Task: estimate the MACE-MPA-0+D3(BJ) (machine-learned potential) result for Ti2SnBaO6 [I4mm] (remark: doubtful: it relaxed to a cell whose proportions differ from the given one's by over 8%; without LO-TO splitting).
Answer: highest-frequency Γ mode without LO–TO splitting 803 cm⁻¹

Task: estimate the DFT (PBEsol) result for tetragonal Sn3Ru2.
Answer: formation energy per atom -0.20 eV/atom

Task: estimate the DFT-LDA result for InGaSb2 [P3m1] (-2% biaxial strain parallel to (0001)).
Answer: strain along the (0001) plane normal 1.006 %

Task: estimate the DFT (PBE) result for Pb4SnSe5 [I4/mmm] (+1.6% uniaxial strain along [001]).
Answer: ⟨ε⊥⟩ -0.148 %

Q: What does r2SCAN meta-GGA give for Ti4CrAlN2 [P-6m2]?
A: The magnetic moment is 0.36 μ_B/atom.

Task: estimate the DFT (PBE) result for AuPtCs2H6 [Fm-3m].
Answer: formation energy per atom -0.17 eV/atom

Task: estimate the DFT (PBE) result for K2S3 [Cmc2_1].
Answer: electron effective mass m* 0.57 m0

Task: estimate the DFT (PBEsol) result for Ba2TiPbO6 [P4/mmm].
Answer: frequency of the lowest Γ-point optical mode (negative values denote imaginary frequencies) -288.9 cm⁻¹

Q: What does r2SCAN meta-GGA give for RbF [F-43m]?
A: The shear modulus (VRH average) is 1.89 GPa, the Young's modulus (Voigt–Reuss–Hill average) is 5.48 GPa, the energy relative to the rock-salt phase is 121.6 meV/atom and the Voigt-Reuss-Hill Poisson ratio ν_VRH is 0.454.
When RbF (Fm-3m) is measured, the shear modulus is 12.7 GPa (single crystal, Voigt-Reuss-Hill average of single-crystal constants) and the Poisson's ratio is 0.276 (298.15 K). When RbF (NaCl structure, Fm-3m) is measured, the Young's modulus is 33.35 GPa (polycrystal, 298 K, Voigt-Reuss-Hill average of single-crystal constants, from single-crystal elastic constants).

Q: What does DFT (PBE) give for Sr3TiMoO7 [I4mm] (+3% biaxial strain in the (100) plane, other dimensions held)?
A: The DOS near EF (about ±0.4 eV) is 0.249 states/eV per atom, the E_strained − E_unstrained is 23.27 meV/atom and the average in-plane normal stress (+ tensile, − compressive) is 8.706 GPa.

Task: estimate the vdW-DF-cx result for AuAlMn3O8 [Cm].
Answer: magnetic moment 0.67 μ_B/atom

Task: estimate the MEAM (force field) result for Al3Co [P4/mmm] (remark: without LO-TO splitting).
Answer: highest-frequency Γ mode without LO–TO splitting 337 cm⁻¹

Task: estimate the WC result for NbTaN2 [Cm].
Answer: formation energy per atom -1.53 eV/atom

Q: What does r2SCAN meta-GGA give for SnSi3C2Ge2 [Pm] (+2.4% shear deformation between [001] and [010])?
A: The E_strained − E_unstrained is 1.910 meV/atom and the shearing stress (τ) is 1.608 GPa.

Q: What does HSE06@PBE give for a freestanding sheet of W2Se3S (εxx = +3%, other strain components zero, x ∥ shortest lattice vector)?
A: The VBM depth below vacuum is 5.42 eV.

Task: estimate the DFT-LDA result for MgKSb [P4/nmm].
Answer: stiffness matrix element C33 43.35 GPa, stiffness matrix element C44 12.17 GPa, Voigt-Reuss-Hill Poisson ratio ν_VRH 0.252, aggregate compressional wave velocity VP 3.856 km/s, polycrystalline transverse sound velocity 2.221 km/s and Debye temperature derived from elastic moduli 236.6 K